Task: estimate the GGA-PBEsol result for cuprite (red copper oxide).
Answer: volume 13 Å3/atom
Measurements on it find a volume of 12.97 Å³/atom (diffraction).

Q: What does PBE+D3(BJ) give for SnPtS₃Se in P3m1, no. 156 (-0.8% biaxial strain in the (0001) plane)?
A: The volume is 21 Å3/atom.